DFT results

MgSe4Tl2 [No. 111]; HSE; computed VBM–CBM gap 1.03 eV
Cd2MnTe3 [No. 186]; GGA-PBEsol (remark: not the ground state); elastic stiffness coefficient c33 67.68 GPa; elastic stiffness coefficient c44 10.52 GPa; maximum atom-resolved spin moment 4.385 Bohr magnetons; Poisson's ratio (Voigt–Reuss–Hill average) 0.363; polycrystalline longitudinal sound velocity 3.246 km/s; aggregate shear-wave velocity VS 1.506 km/s
MgS4Se2Zn5 [No. 156], biaxial ε∥ = +2%, (0001) plane; DD-PBE0; computed VBM–CBM gap 2.92 eV
Rb2SCl6 [Fm-3m]; r²SCAN; low-frequency dielectric constant 7.9
O8Sn3Sr2 [No. 12]; MACE-MPA-0 (machine-learned potential); θD from the mean sound velocity 368.2 K
BK3O3 [No. 176]; r²SCAN; average volume per atom 23.5 A^3/atom
Cd4SSe3 [No. 160], biaxial ε∥ = +2%, (0001) plane; HSE (remark: without LO-TO splitting); top zone-centre optical mode 270 1/cm
AsGaSiTe [No. 156]; r2SCAN+rVV10; average volume per atom 26.3 A^3/atom
Al3AsIn2Sb4 [No. 160]; r²SCAN; ΔEf -0.28 eV per atom
Mg2SSe [No. 166]; r²SCAN; computed minimum direct band gap 3.435 eV
α-HgS, biaxial ε∥ = +2%, (0001) plane; DD-r2SCANH; computed minimum direct band gap 2.569 eV [observed: unstrained HgS (P3221): band gap = 2.0 eV]
VAg2 [Cmcm]; PBEsol+SOC (remark: not the ground state); N(E) within ~0.2 eV of EF 1.003 states/eV per atom; maximum atom-resolved spin moment 1.528 Bohr magnetons; highest atom-resolved orbital moment mL in absolute value 0.020 Bohr magnetons
Cd4O3Se [No. 215]; AK13; orientationally averaged effective hole mass (harmonic average) 0.371 m_0
GaAl2P2Sb [I-4m2], -2.4% uniaxial strain along [001]; HSE; computed VBM–CBM gap 1.62 eV
S2Se4Sn2Zr [No. 12], under an applied pressure of 1 GPa; HSE06+D3(BJ); computed minimum direct band gap 1.171 eV
HgSeTe4Zn4 [No. 8], biaxial ε∥ = +0.75%, (001) plane; r²SCAN; average volume per atom 28.7 A^3/atom